DFT results

Within PBE0, rhombohedral Sc3GaO6 (space group R-3, no. 148) is found to have a formation energy from the elements of -3.3 eV/atom.
triclinic CrUO5(SO4) (space group P-1, no. 2) was studied in hybrid DFT (HSE06), where its calculated band gap equals 3.3 eV.
Within our DFT code (PBEsol), HfO2: polar orthorhombic HfO2 with 1 O, 1 Si, 1 Y and 1 H added, and 2 Hf removed, in charge state −2, structure 939d93 is found to have an energy referenced to the starting point of -0.91 eV.
Within DFT (r2SCAN), a neutral O vacancy in TaO(AsO4) (space group Pnma) (O-rich) is found to have a formation energy of 2.3 eV.
monoclinic PbMgZrF8 (space group C2/c, no. 15) was studied in DFT (r2SCAN), where its formation energy from the elements equals -3.6 eV/atom.
The (010) surface of ScGaS3 (space group Cmc21) was studied in HSE06, with the vacuum from r2SCAN+rVV10, where its HSE06 ionization potential of the most stable surface equals 7.14 eV and its electron affinity χ calculated with HSE06 equals 4.48 eV.
Within VASP (LDA), the In recoil in GaP under +2% strain is found to have a displacement threshold Td of 11.6 eV, an EFP of 5.77 eV, an activation energy for return of 0.243 eV and a relaxation volume per defect pair of 0.0889 Å3.
Within r2SCAN+rVV10, Hg2GeO4 (space group Ccce) is found to have a density of 9.47 g/cm^3 and an atomization energy per atom of 3.42 eV/atom.
Ra2WO5 (space group Pnma) was studied in DFT (r2SCAN), where its mean surface energy of the equilibrium morphology equals 0.54 J/m², its percentage of total facet area from the dominant form in the equilibrium morphology equals 42 %, its particle flatness (Wulff model) equals 1.18, its crystal elongation from the Wulff construction equals 1.7, its sphericity Ψ of the equilibrium particle shape equals 0.86 and its formation energy ΔEf for a 5 nm crystallite equals -2.784 eV/atom.
Within RPBE, the (001) surface of NdRh2Si2 (space group I4/mmm) is found to have a ΔE_C (RPBE) of 2.40 eV, a RPBE-calculated adsorption energy E_ads for CH3 of 0.14 eV and a ΔE_C* − ΔE_CH3* from RPBE of 2.27 eV.
tetragonal WGe2 (space group I4/mmm, no. 139) was studied in r2SCAN+rVV10, where its density equals 12.20 g/cm^3, its energy relative to competing phases equals 87 meV/atom, its atomization energy per atom equals 5.42 eV/atom and its DOS at EF equals 0.19 per eV per atom. In the lab, WGe2 (I4/mmm) shows a density of 12.1 g/cm³ (MoSi2 type, X-ray density, Ge-rich limit of homogeneity range, X-ray powder diffraction).
Within DFT (r2SCAN), Pb2ScNbO6 (space group R3) is found to have a formation energy from the elements of -2.5 eV/atom.
Within hybrid DFT (HSE06), tetragonal CsCaP (space group P4/nmm, no. 129) is found to have a calculated band gap of 2.4 eV.
Within r2SCAN+rVV10, a (211)-oriented cubic YbPt surface (space group Pm-3m, no. 221) is found to have an electron work function of 3.1 eV.
Within HSE06, with the vacuum from r2SCAN+rVV10, a (001)-oriented orthorhombic TiO2 surface (space group Pmmn, no. 59) is found to have an ionization energy (HSE06) of 9.48 eV and a hybrid-functional (HSE06) electron affinity at the most stable facet of 4.73 eV. Experimentally, TiO2 (P42/mnm) has an ionisation energy of 7.36 eV (single crystal, (001) face, photoelectron spectroscopy). Experimentally, TiO2 (rutile, P42/mnm) has an electron affinity of 3.9 eV (approximate).
tetragonal Ca2PdH4 (space group I4/mmm, no. 139) was studied in hybrid DFT (HSE06), where its calculated min. direct gap equals 1.23 eV.
Within PET-MAD, by classical dynamics at 300 K, tetragonal Ba2Ru3ZnP4 (space group P4/nmm, no. 129) (temperature: 1600) is found to have a linear thermal expansion coefficient at 300 K from molecular dynamics with a universal interatomic potential of 10.8 ppm/°C.
monoclinic SrLaH5 (space group Cc, no. 9) was studied in DFT (r2SCAN), where its magnetization M equals 0.0 μ_B/atom.
Within DFT (r2SCAN), the point defect H_{i} in monoclinic GdAl3(BO3)4 (space group C2, no. 5) is found to have a binding energy (BE) of one additional H atom of -3.06 eV, a lattice volume expansion due to a single hydrogen interstitial of 2.7 Å3 and a total magnetic moment of the cell with one extra H atom relative to the pristine cell of -1 Bohr magnetons.
Within hybrid DFT (HSE06), GaAlPSe (space group P-3m1) is found to have a calculated min. direct gap of 1.98 eV.
tetragonal Rb3WO4F (space group I4/mcm, no. 140) was studied in r2SCAN, of the electrons alone, at long wavelengths, where its refractive index n equals 1.578 and its birefringence magnitude equals 0.009.
Within DFT (r2SCAN), ZrRuP (space group Pnma) is found to have a calculated band gap of 0.0 eV. When it is measured, the band gap is 0 eV (C37, a metal, no gap).
Interstitial O in Hf5GaGe3 (space group P63/mcm) was studied in DFT (r2SCAN), where its binding energy (BE) of one additional O atom equals 2.36 eV, its lattice volume expansion due to a single oxygen interstitial equals 13.5 Å3 and its total magnetic moment of the cell with one extra O atom relative to the pristine cell equals 0.00 Bohr magnetons.
rock-salt CaSe was studied in r2SCAN+rVV10, where its formation energy from the elements equals -2.3 eV/atom. As measured, it has a formation enthalpy of -368.2 kJ/mol (B1, 298.15 K).